Computed values

Formula; Symmetry; System; measured; Functional; Remark; Result
Pb4IBr7; Cm; -; -; AM05; -; hole eff. mass (directional harmonic avg.) 1.371 mₑ
Fe₃GeMn₆Si₂; P-3m1; -2.25% biaxial strain parallel to (0001), zero out-of-plane strain; -; LAK; -; total magnetic moment per atom 1.85 μB per atom
ordered Hf₀.₅Ti₀.₅O₂; P4/mmm; -; -; MACE-MPA-0 (machine-learned potential); -; V/N 10.2 A^3/atom
ordered GeS₁.₅Te₀.₅; P3m1; -; -; PET-OMAD-S (machine-learned potential); doubtful: it includes the strain energy of another functional's geometry; formation energy per atom -0.20 eV per atom
ordered Sc₀.₈Al₀.₂N; C2/m; biaxial ε∥ = -1%, (010) plane; -; PET-OMat-S (machine-learned potential); -; V/N 10.8 A^3/atom
Zn₃Zr; Pm-3m; -; -; SevenNet-0 (machine-learned potential); -; lowest optical-branch frequency at the BZ center (negative for an imaginary mode) 92.99 cm⁻¹
Hf3Nb; Pmm2; on the lattice of Hf3Zr; -; r2SCAN; -; "average DOS within approximately ±0.2 eV of the Fermi level 1.137 states/eV per atom; mean Fermi velocity ⟨vF⟩ 3.039 10⁵ m/s"
NiAs-type niobium(II) sulfide; P6₃/mmc; biaxial ε∥ = +2%, (0001) plane; -; r2SCAN; without LO-TO splitting; highest phonon wavenumber at q = 0 (without LO–TO splitting) 368 cm⁻¹
wurtzite zinc monosulfide; P6₃mc; -; band gap = 3.91 eV (2H, 2 K, gap at Gamma); HSE06; -; theoretical VBM–CBM gap 3.54 eV
S₂Se₆VW₃; Pm; -; -; PET-OMat-S (machine-learned potential); doubtful: it includes the strain energy of another functional's geometry; formation energy per atom -0.62 eV per atom
epsilon-triiron nitride; -; -; volume = 10.58 Å³/atom (diffraction); PBEsol; -; V/N 9.7 A^3/atom
ordered Hf₀.₅Zr₀.₅O₂; Pmn2₁; -; -; HSE06@PBE; -; theoretical VBM–CBM gap 5.73 eV
ordered AlP₀.₂₅As₀.₇₅; Pmm2; -; -; HSE06@PBE; -; theoretical direct band gap 2.084 eV
Ag₂Au₃In₃Pd₄; P-3m1; at 9 GPa; -; vdW-DF-cx; -; average DOS within approximately ±0.4 eV of the Fermi level 0.318 states/eV per atom
ordered Cd₀.₂₅Mg₀.₅Zn₀.₂₅S₀.₇₅Se₀.₂₅; Cm; biaxial ε∥ = +1.2%, (001) plane; -; PBEsol; -; V/N 23.1 A^3/atom
ordered Mg₀.₅Hg₀.₅B₂C₂; P2/m; cell parameters taken from MgCdB₄C₄; -; PBEsol; doubtful; average DOS within approximately ±0.2 eV of the Fermi level 0.084 states/eV per atom
β-tetraphosphorus pentasulfide; -; uniaxial strain ε = +1.5% along [001]; unstrained P4S5 (P21/m): volume = 23.20 Å³/atom (diffraction); r²SCAN+D3(BJ); -; V/N 22.9 A^3/atom
GeN₄Si₂; P2₁/m; +3% biaxial strain parallel to (001), zero out-of-plane strain; -; PBEsol; -; me* 0.39 mₑ
K2Sn2AsSb; P3m1; +1% uniaxial strain along [1-100]; -; PBE; -; average lateral strain -0.277 %
CdZnSSe; Pmm2; at 1 GPa; -; PBEsol; -; "maximum first-shell Se–neighbour separation r_max 2.598 Å; volume change -1.494 %"
ordered GaP₀.₅As₀.₅; Pmn2₁; biaxial ε∥ = -1%, (001) plane; -; PBEsol; -; lowest optical-branch frequency at the BZ center (negative for an imaginary mode) 68.66 cm⁻¹
CuPt-ordered Ga₀.₅Al₀.₅As; R3m; uniaxial strain ε = -4.5% along [0001]; -; HSE06@PBE; -; theoretical direct band gap 1.068 eV
Sr2ZrNbO6; P4/mmm; at 9 GPa; -; PET-OMat-S (machine-learned potential); -; V/N 13.4 A^3/atom
Al₆AsN₅; P3m1; -; -; SevenNet-0 (machine-learned potential); doubtful: it relaxed to a cell whose proportions differ from the given one's by over 8%; V/N 12.0 A^3/atom